Computed values

Calculations on Zn3AgKO4 (Cm) with DFT-LDA yield a calculated band gap of 0.39 eV.
With r2SCAN meta-GGA, we obtain for CdLi4N2 (R-3m) a density of 3.642 g/cm³, a mean distance to the nearest neighbour of 2.044 Å, a lattice constant a of 3.595 Å, a lattice constant c of 20.55 Å and a mean distance from the Cd site to its 2 nearest neighbours of 2.082 Å.
Calculations on Mo3Ta4 (P6/mmm) (on the lattice of Ta4Cr3) with DFT (PBEsol) (remark: without LO-TO splitting) yield a top optical phonon of 426 cm-1.
With TM, we obtain for Ti2ZrHfN2 (Pm) a volume of 14.0 Å³/atom.
With DFT (PBEsol), we obtain for Pt2HfO6 (P-31m) an energy of formation of -1.55 eV/atom.
With r2SCAN meta-GGA, we obtain for A15 iron (Pm-3n) (-1.2% biaxial strain in the (001) plane) a volume of 11.8 Å³/atom. Experimentally, unstrained Fe (Im-3m) has a volume of 11.70 Å³/atom (8 K, diffraction).
Calculations on MgBaSbF (P4/nmm) with DFT (PBEsol) (remark: doubtful) yield a static permittivity of 15.8.
Calculations on Al6NbZr (C2/m) with SevenNet-l3i5 (machine-learned potential) yield an energy of formation of -0.46 eV/atom.
With DFT (PBEsol), we obtain for SnMgNa2Se4 (I-4) (at 2 GPa) a static permittivity of 11.1.
Calculations on PbCl3 (Fm-3m) with vdW-DF yield an energy of formation of -0.90 eV/atom.
Calculations on K4SeSO6 (P3m1) with r2SCAN meta-GGA yield a lowest optical phonon at the zone centre (negative if imaginary) of -62.62 cm⁻¹, a mean electronic relative permittivity of 2.456, a long-wavelength refractive index (mean over directions) of 1.567 and a birefringence (extraordinary less ordinary index) of -0.044.
Calculations on WZrS4 (P-6m2) with HSE06+D3(BJ) yield an energy of formation of -1.23 eV/atom.
With AM05, we obtain for AuAg2Pd6Lu3 (C2/m) (remark: doubtful: it includes the strain energy of another functional's geometry) an energy of formation of -0.76 eV/atom.
With vdW-DF-cx, we obtain for Sn2InNi3 (P6/mmm) a volume of 17.3 Å³/atom.
Calculations on Cd3SnSe4 (Pm-3m) with DFT (PBEsol) yield a bulk modulus of 68 GPa.
Calculations on AlN (aluminum nitride) (F-43m) (-1% uniaxial strain along [111]) with DFT (PBEsol) yield a volume of 10.4 Å³/atom. Experimentally, unstrained AlN (P63mc) has a volume of 10.43 Å³/atom (diffraction).
Calculations on ThNCl (thorium nitride chloride) (P4/nmm) with r2SCAN meta-GGA yield a lattice constant a of 4.089 Å, a lattice constant c of 7.010 Å, a density of 7.977 g/cm³, a mean distance to the nearest neighbour of 2.635 Å and a mean distance from Cl to its 13 nearest neighbours of 3.312 Å. Experimentally, it has a = 4.097, c = 6.895 Å (PbFCl type).
Calculations on MgAl2GeN4 (Pm) with r2SCAN meta-GGA yield a volume of 11.0 Å³/atom.
Calculations on Au4PdY (R3m) with HSE06 hybrid DFT (remark: doubtful: the average over energy may be far from the value at the Fermi level itself, and can even change the other way) yield a density of states within about 0.2 eV of the Fermi level of 0.426 states/eV per atom.
Calculations on Li2NaN9 (C2/m) with DFT-LDA (remark: doubtful: it includes the strain energy of another functional's geometry) yield an energy of formation of -0.40 eV/atom.
With PET-OMat-S (machine-learned potential), we obtain for GaSe (gallium selenide) (Fm-3m) (remark: doubtful: it includes the strain energy of another functional's geometry) an energy relative to the R-3m structure of 214.7 meV/atom.
Calculations on InSeF (C2/m) with rVV10 yield a hole mass (harmonic mean over directions) of 0.703 m_e, a shear modulus (Hill average) of 11.21 GPa, a Young's modulus (Hill average) of 29.83 GPa and a Poisson's ratio (Hill average) of 0.330.
With r²SCAN+rVV10, we obtain for ScGeSbTe4 (R3m) (-1.5% biaxial strain in the (0001) plane) a volume of 29.7 Å³/atom.
Calculations on Ti2Y (R-3m) (on the lattice of YSc2) with HISS+SOC yield a calculated band gap of 0.00 eV.